According to PBEsol, Ir₃TiSc₂ (space group P2/m, No. 10) has a V/N of 15.7 Å^3/atom.

According to LDA, MoOBr₂I₂ (space group C2/m, No. 12) has a V/N of 25.8 Å^3/atom.

According to HISS, europium(III) oxychloride (space group R3̄m, No. 166) has a V/N of 21.9 Å^3/atom. In the lab, EuOCl (P4/nmm) shows a volume of 17.54 Å³/atom (diffraction).

At the PET-OMat-S (machine-learned potential) level, w-boron nitride (-0.5% biaxial strain in the (11-20) plane) shows a V/N of 5.9 Å^3/atom. Experiment gives unstrained BN (F-43m) a volume of 5.91 Å³/atom (diffraction).

At the r2SCAN level, nickel pyroarsenate (space group C2/m, No. 12) (at 15 GPa) shows a V/N of 10.5 Å^3/atom. In the lab, Ni2As2O7 (P1) at ambient pressure shows a volume of 11.44 Å³/atom (295 K, diffraction).

According to PBEsol, ordered Sr₂Zn₀.₅Cd₀.₅Bi₂ (space group Cm, No. 8) (+3.6% biaxial strain in the (001) plane) has a V/N of 34.3 Å^3/atom.

According to r2SCAN+D3(BJ), Mo₃SnS₅Te₃ (space group P3m1, No. 156) has a V/N of 22.2 Å^3/atom.

At the PBEsol level, GaIn₃Sc₃N₇ (space group R3m, No. 160) shows a V/N of 11.5 Å^3/atom.

According to PBEsol, Zn₅CdS₄Se₂ (space group P3m1, No. 156) (at 1 GPa) has a V/N of 20.8 Å^3/atom.

According to PBEsol, kesterite ZnCu₂GeTe₄ (-0.5% biaxial strain in the (110) plane) has a V/N of 26.4 Å^3/atom.

According to HISS, In₄Co₂Fe (space group I4/mmm, No. 139) (remark: doubtful) has a V/N of 19.3 Å^3/atom.

According to AM05, ordered SrRu₂SiAs₀.₅P₀.₅ (space group Amm2, No. 38) has a V/N of 17.7 Å^3/atom.

At the HSE06 level, CaZn3 (space group Pm-3m) shows a V/N of 20.7 Å^3/atom.

At the HISS level, ordered K₀.₅Li₀.₅CuSe (space group C2/m, No. 12) shows a V/N of 20.0 Å^3/atom.

At the r2SCAN+D3(BJ) level, zirconium diselenide (space group R3̄m, No. 166) (at 4 GPa) shows a V/N of 23.9 Å^3/atom.

According to PET-OMat-S (machine-learned potential), Sr3ZnIn2 (space group P4/mmm) has a V/N of 32.6 Å^3/atom.